GFN1-xTB (tight binding) run on WMoSe4 (space group P-6m2, No. 187), -2.25% uniaxial strain along [0001] finished: mean atomic volume = 19 Å^3/atom
DFT (PBEsol) run on FeTeSe (space group Pmn2_1, No. 31), +2% biaxial strain in the (001) plane finished: calculated VBM–CBM gap = 0.2 eV
DFT (PBEsol) run on Hg2SSe (space group P3m1, No. 156) finished: mean atomic volume = 27 Å^3/atom
DFT (PBEsol) run on Hg4SeTe3 (space group P3m1, No. 156) finished: second-order elastic constant C44 = 11.39 GPa, Poisson's ratio (Voigt–Reuss–Hill average) = 0.360, polycrystalline longitudinal elastic wave velocity vl = 2.779 km s⁻¹, transverse elastic wave velocity in the polycrystal = 1.300 km s⁻¹, Debye characteristic temperature from elastic data = 135.5 K
DFT (PBE) run on zincblende indium phosphide (space group F-43m, No. 216), -3% uniaxial strain along [110] (remark: without LO-TO splitting) finished: highest-frequency Γ mode without LO–TO splitting = 291 1/cm [observed: unstrained InP (zinc blende (B3), F-43m): highest zone-centre phonon 306.9 cm⁻¹ (confocal micro-Raman)]
PET-OMat-S (machine-learned potential) run on Au3In4 (space group I4/mmm) finished: mean atomic volume = 23 Å^3/atom
WC run on SiGe (space group R-3m, No. 166) finished: mean atomic volume = 22 Å^3/atom
MACE-MPA-0 (machine-learned potential) run on zinc germanium nitride (ZnGeN2) (space group R3m, No. 160) (remark: without LO-TO splitting) finished: highest-frequency Γ mode without LO–TO splitting = 712 1/cm [observed: ZnGeN2 (Pna21): highest zone-centre phonon 785.9 cm⁻¹ (single crystal, polarized micro-Raman)]
PET-MAD-S 1.6 (machine-learned potential) run on Pb3Sn2Se2Te3 (space group I4mm, No. 107), +3% uniaxial strain along [110] finished: mean atomic volume = 33 Å^3/atom
r2SCAN meta-GGA run on Cu4In3AlO8 (space group P2/m, No. 10) finished: distance from copper to the closest atom in its first coordination shell = 1.838 Å, d_max from Cu to its first coordination shell = 1.848 Å
DFT (PBEsol) run on spinel cadmium indium sulfide finished: heat of formation = -0.6 eV atom⁻¹
rev-vdW-DF2 run on SnGeS2 (space group Pmn21) finished: mean atomic volume = 23 Å^3/atom
DFT (PBEsol) run on Cd2SeTe (space group R-3m) finished: electronic DOS in a window of about ±0.2 eV centered on the Fermi energy = 0.324 states/eV per atom, Fermi-surface average of vF = 4.806 10⁵ m/s
r2SCAN meta-GGA run on Ta3NbN4O4 (space group Cm, No. 8), -2% biaxial strain in the (100) plane finished: a-axis length = 13.26 Å, b-axis lattice constant = 3.785 Å, cell parameter along the c axis = 6.606 Å, density ρ = 7.885 g cm⁻³, nearest-neighbor distance averaged over all atoms = 1.934 Å, distance from niobium to the closest atom in its first coordination shell = 1.902 Å
PBE+D3 run on B2NP (space group P-6m2, No. 187) finished: directionally averaged hole effective mass (harmonic mean) = 0.099 m_0
HSE06@PBE run on ZnCdSe2 (space group R3m, No. 160) finished: calculated direct gap Eg,dir = 1.581 eV [observed: ZnCdSe2 (alloy, F-43m): band gap 2.1 eV (experimental value quoted from Adachi's 2009 compilation)]